DFT results

B-V2O5 (space group C2/c), +3% biaxial strain in the (010) plane; r2SCAN+D3(BJ)-ATM; strain energy: 15.18 meV atom⁻¹; mean in-plane stress (negative in compression): 7.746 GPa
CaLaCoNi (space group Amm2); optB88-vdW (remark: doubtful: it includes the strain energy of another functional's geometry); formation energy per atom: -0.06 eV per atom
MgCd3Hg2S6 (space group P3m1); HSE06 (remark: without LO-TO splitting); ω_max(Γ): 366 cm⁻¹
Cu3BiTe4 (space group I4/mmm); r2SCAN+SOC; cell volume per atom: 24.5 Å³ per atom
Ti2Sn3S4Se6 (space group P3m1); PET-OMat-S+D3(BJ) (machine-learned potential); cell volume per atom: 22.7 Å³ per atom
MgAl2Se4 (space group P-42m); r2SCAN (remark: without LO-TO splitting); ω_max(Γ): 419 cm⁻¹
Sc2HfN2 (space group Immm); PET-OMat-S (machine-learned potential); formation energy per atom: -1.57 eV per atom
A15 Mo3Al (space group Pm-3n); PBEsol; D(E) averaged from about 0.2 eV below to about 0.2 eV above EF: 0.448 states/eV per atom
Ta2WMoAs4 (space group Amm2); PBEsol; cell volume per atom: 16.4 Å³ per atom
BaCoPtP2 (space group I-4m2), at the lattice parameters of BaCoNiP2; HSE06 (remark: doubtful); lowest optical-branch frequency at the BZ center (negative for an imaginary mode): 102.0 cm⁻¹
Mo2Si (space group I4/mcm), +5.4% shear, axes [100] and [001]; PBEsol; lowest optical-branch frequency at the BZ center (negative for an imaginary mode): 138.1 cm⁻¹
Rb2Mg2H4ClF (space group I4/mmm); LDA (remark: doubtful: it includes the strain energy of another functional's geometry); ΔE_mix vs. P4/mmm RbMgH2F and P4/mmm RbMgH2Cl: 21.34 meV atom⁻¹
ordered YNaSTe0.5Se0.5 (space group Amm2); HSE06; theoretical band-gap energy: 2.01 eV
SrLaAg2Si2 (space group P-3m1), at the lattice parameters of SrLaAg2Ge2; HSE06; D(E) averaged from about 0.2 eV below to about 0.2 eV above EF: 0.513 states/eV per atom
In2Ga2S3Se (space group P3m1), at 3 GPa; rVV10; cell volume per atom: 23.8 Å³ per atom
Ag2ZnSiS4 (space group I-4), -0.8% strain applied along the [110] axis; r2SCAN; strain energy: 0.260 meV atom⁻¹; axial stress under uniaxial loading (tensile positive): -0.502 GPa
PtAu (space group P4/nmm); SG4; D(E) averaged from about 0.2 eV below to about 0.2 eV above EF: 0.979 states/eV per atom; average vF: 3.830 10⁵ m/s; Drude plasma energy ħω_p averaged over directions: 5.885 eV; basal-plane Drude plasma energy ħω_p: 6.337 eV; Drude plasma frequency for light polarized along c: 4.857 eV; product of resistivity and electron mean free path, averaged over directions: 7.835 10⁻¹⁶ Ω m²
CuPt-ordered GaAlAs2 (space group R3m), +0.75% biaxial strain in the (0001) plane; GW (G0W0@HSE06); theoretical band-gap energy: 1.94 eV
BaLuO6I (space group P312); WC; formation energy per atom: -2.00 eV per atom
Mg2Si (space group Fm-3m); r2SCAN; formation energy per atom: -0.20 eV per atom [experiment: formation enthalpy -67 kJ/mol]
ordered CaZn0.5Cd1.5GaAl (space group C2); LDA; D(E) averaged from about 0.4 eV below to about 0.4 eV above EF: 0.351 states/eV per atom
Ir (iridium) (space group Cmcm); HSE06; D(E) averaged from about 0.4 eV below to about 0.4 eV above EF: 0.954 states/eV per atom; maximum zone-centre vibrational frequency of the computational cell: 187.9 cm⁻¹
Ta2GaC (space group R-3m); PBEsol; in-plane ρ0 × λ (⊥ c): 10.79 10⁻¹⁶ Ω m²; c-axis resistivity–mean free path product: 12.67 10⁻¹⁶ Ω m²
PuCl3 (plutonium trichloride) (space group P6_3/m), +1.5% (0001) biaxial strain; PBEsol+SOC; net magnetic moment μ: 1.17 μB/atom